Calculated properties

Within PET-OMAD-S (machine-learned potential), TaAs [I41md, No. 109] (remark: without LO-TO splitting) is found to have a highest phonon wavenumber at q = 0 (without LO–TO splitting) of 264 cm^-1. When it is measured, the highest zone-centre phonon is 260.9 cm⁻¹ (non-centrosymmetric body-centred tetragonal, single crystal, 300 K, polarized Raman scattering).